Simulation summary

Sr2Mn2O5 (space group Pbam) was studied in r2SCAN+U, where its r2SCAN+U BTE phonon MFP at 50% thermal conductivity accumulation at 300 K equals 20.1 nm and its relative weight of four-phonon processes in the scattering of heat-conducting phonons at 300 K (r2SCAN+U Boltzmann transport) equals 7.8 %.
Within r2SCANh, Ca5(BO3)3F (space group Cm) is found to have a low-frequency dielectric constant of 10.
CuGa5Se8 (space group P-42m) was studied in HSE06, where its theoretical band-gap energy equals 1.5 eV.
spinel magnesium thioaluminate was studied in r²SCAN, where its V/N equals 19 Å3/atom. When MgAl2S4 (Pnma) is measured, the volume is 19.10 Å³/atom (diffraction).
Within r2SCAN+rVV10, ZnAlPSe (space group R3m) is found to have a largest eigenvalue of κ_lat (r2SCAN, phonon BTE, T = 300 K) of 27.22 W/(m K).
Within TASK, ScAsO3 (space group Pnma) is found to have a theoretical direct–fundamental bandgap difference (TASK) of 0.48 eV.
Within r²SCAN, LaCoNiAs2 (space group I-4m2) is found to have a theoretical band-gap energy of 0.0 eV.
Within r2SCAN, from the optical spectrum, Ti4CN3 (space group R-3m) is found to have a ħω_p (Drude) of 6.32 eV.
Within r²SCAN, the (001) surface of Mg2Ag (space group I4/mmm) is found to have an E_surf of 0.8 J/m2.
ScHfSb (space group I4/mmm) was studied in r²SCAN, where its V/N equals 23 Å3/atom.
SrLuCuS3 (space group Cmcm) was studied in r²SCAN, where its calculated density equals 5.54 g/cm^3, its decomposition energy (negative if stable) equals -46 meV/atom and its E_coh per atom equals 5.05 eV atom⁻¹.
Within r²SCAN, K3Se2S (space group P-62m) is found to have a B0 of 19 GPa.
The (101) surface plane of Fe5Al2B (space group I4/mcm) was studied in r²SCAN, where its work function Φ equals 4.4 eV.
tristrontium aluminate (Sr3Al2O6) (space group I4/mmm) was studied in r²SCAN, where its calculated density equals 4.83 g/cm^3, its decomposition energy (negative if stable) equals 43 meV/atom and its E_coh per atom equals 5.86 eV atom⁻¹.
Within r2SCAN+U, LaCuO3 (space group Pm-3m) is found to have a G of 111 GPa and a Young's modulus of 278 GPa.
Within r²SCAN, low clinoenstatite magnesium metasilicate is found to have a largest eigenvalue of κ_lat (r2SCAN, phonon BTE, T = 300 K) of 11.87 W/(m K).
SrV3O8 (space group C2/c) (temperature: 300) was studied in Boltzmann equation in r2SCAN+U (remark: without scattering by spins), where its Tr(κph)/3 at 300 K from the phonon Boltzmann equation at the r2SCAN+U level equals 2.35 W/(m K), its r2SCAN+U phonon thermal conductivity at 300 K in the direction of poorest heat conduction equals 1.89 W/(m K) and its maximum-to-minimum directional phonon thermal conductivity ratio at 300 K from r²SCAN+U equals 1.64.
CaPt2Zn4 (space group P42/mnm) was studied in r²SCAN, where its signed spin polarisation of the current (majority +, minority −) equals 0.00 %, its lowest plasma frequency ωp along any direction equals 5.30 eV, its ωp (maximum over directions) equals 6.90 eV, its resistivity × mean free path (ρλ) equals 13.4 10⁻¹⁶ Ω m², its resistivity times electron mean free path along the axis where the product is smallest equals 9.7 10⁻¹⁶ Ω m² and its ρλ figure of merit along the least favorable axis equals 16.4 10⁻¹⁶ Ω m².
Bi3InSe6 (space group R3m) was studied in ensemble Monte Carlo (on r2SCAN's valleys corrected by HSE06) (remark: still rising where the simulation ends), where its electron peak velocity v_peak equals 0.80 10⁷ cm/s.
The (41-1) surface of Ba3Pt2Zn2As4 (space group C2/m) was studied in r²SCAN, where its E_surf equals 0.5 J/m2.
Sr2Rh3Zn (space group R-3m) was studied in r²SCAN, where its G equals 37 GPa and its Young's modulus equals 98 GPa.
Ba4P2O (space group Cmce) was studied in HSE06, where its theoretical band-gap energy equals 1.6 eV.
CsSbO3 (space group R-3) was studied in HSE06+D3, where its V/N equals 18 Å3/atom.
CsTlO2 (space group R-3m) was studied in r2SCAN+rVV10, where its B0 equals 85 GPa.
Within r²SCAN, the (010) surface of Ti4V3 (space group P21/m) is found to have a work function Φ of 4.3 eV.
LaOS (space group Cmce) was studied in DD-r2SCANH with spin-orbit coupling, where its excess of the smallest direct bandgap over the fundamental bandgap at the DD-r2SCANH level equals 0.58 eV.
Mg3TiNi2 (space group Fd-3m) was studied in phonons alone in r2SCAN, at 300 K, where its electronic mean free path ℓ at T = 300 K calculated with r²SCAN equals 7.9 nm.
In6Se7 (space group P21/m) was studied in Boltzmann equation in r2SCAN, where its mean relative phonon linewidth at 300 K (r2SCAN) equals 9.0 %.
Within r²SCAN, Nd2N (space group R-3m) (remark: 4f levels left out) is found to have a theoretical band-gap energy of 0.0 eV.
HfMn3Pd12 (space group Im-3m) was studied in r²SCAN, where its total magnetic moment per atom equals 0.9 Bohr magnetons per atom.
Zn2InPN4 (space group Pmn21) was studied in r2SCAN+rVV10, where its B0 equals 185 GPa.
Within r²SCAN, the (11-1) surface plane of Ba2ZnO3 (space group C2/c) is found to have an E_surf of 0.7 J/m2.